DFT results

Formula  Symmetry  Case  Method  Remark  Result  measured
MgCoO3  R-3  F substituting for O, 1 in 24  r2SCANh  doubtful: the cells may differ in a second way, such as a distortion that only some of them made, so their differences needn't come from the stated change  calculated largest spacing between adjacent energy levels near the Fermi level 1.740 eV; calculated energy gap between occupied and unoccupied states 1.740 eV  -
tetragonal Ca₂YCu₂  P4/mbm  Mn atom occupying a Cu lattice site, 1 in 12  DFT-HSE06  -  ΔE_sub 0.82 eV  -
hexagonal MoTe₂  P6̄m2  two-dimensional (2D) nanosheet, 2 layers  HSE12  -  electron affinity χ 3.65 eV  MoTe2 (P63/mmc): electron affinity = 4.14 eV (film, 5.6 nm, UPS valence edge combined with the Tauc gap)
Ti5TaIn4  P4/mmm  neutral C interstitial, 40-atom cell, from the pure elements  DFT-r2SCAN  -  E_f -2.27 eV  -
B2 PdCu  Pm3̄m  Ta atom occupying a Cu lattice site, 1 in 16  HSEsol  -  electronic density of states near the Fermi level (within about 0.4 eV) 0.198 states/eV per atom  -
monoclinic PtAu₃In₂  C2/m  neutral Au vacancy (12-fold site), 36-atom cell, from the pure elements  DFT-HSE06  doubtful: it includes the strain energy of another functional's geometry  E_f 0.11 eV  -
tetragonal Sc₂TiZnN  P4/mmm  neutral N self-interstitial, 30-atom cell, from the pure elements  vdW-DF3-opt2  doubtful: it includes the strain energy of another functional's geometry  E_f -2.89 eV  -
monoclinic BaSrGeSe₄  P2₁/m  -  DD-RSH-CAM  -  calculated largest spacing between adjacent energy levels near the Fermi level 3.043 eV; calculated energy gap between occupied and unoccupied states 3.043 eV  -
hexagonal ZnTiO₃  -  -  PBE0  -  calculated largest spacing between adjacent energy levels near the Fermi level 5.526 eV; calculated energy gap between occupied and unoccupied states 5.526 eV  band gap = 3.1 eV
ScZrIn  -  slab model of the (100) surface, about 8 Å thick, with Pb for the outermost In  DFT (LDA)  doubtful  electronic density of states near the Fermi level (within about 0.2 eV) 1.151 states/eV per atom  -
tetragonal Ta₂MnFe  P4/mmm  (110) slab, 8.6 Å film  rVV10  -  electronic density of states near the Fermi level (within about 0.2 eV) 1.049 states/eV per atom; spin polarization near EF -9.47 %; highest spin moment of any atom 0.848 Bohr magnetons  -
monoclinic Nb₂Sn₃S₁₀  C2/m  two-dimensional (2D) nanosheet, 1 layer  vdW-DF-cx  doubtful: the gap is so narrow that the bands may be crossed or inverted  calculated smallest valence-to-conduction band gap at the same k-point 0.322 eV  -
rhombohedral SnS₂  R3̄m  Mn atom occupying a Sn lattice site (site 2 of 2), 1 in 12  revTPSS  -  net spin magnetisation per cell 3 Bohr magnetons; highest spin moment of any atom 3.011 Bohr magnetons  -
SnPO3F  P21/c  sheet, 1 layer  rVV10  -  ionisation energy 6.95 eV  -
monoclinic Cs₂UO₂Cl₄  C2/m  N atom occupying an O lattice site, 25% N  DFT-PBEsol  doubtful: differences from other cells or methods may come from unequal k-meshes, smearings or other settings  highest spin moment of any atom 0.317 Bohr magnetons  -
cubic SiC₂N₄  Pn3̄m  Re atom occupying a Si lattice site, 1 in 8  TASK  -  net spin magnetisation per cell 0.994 Bohr magnetons; highest spin moment of any atom 0.613 Bohr magnetons  -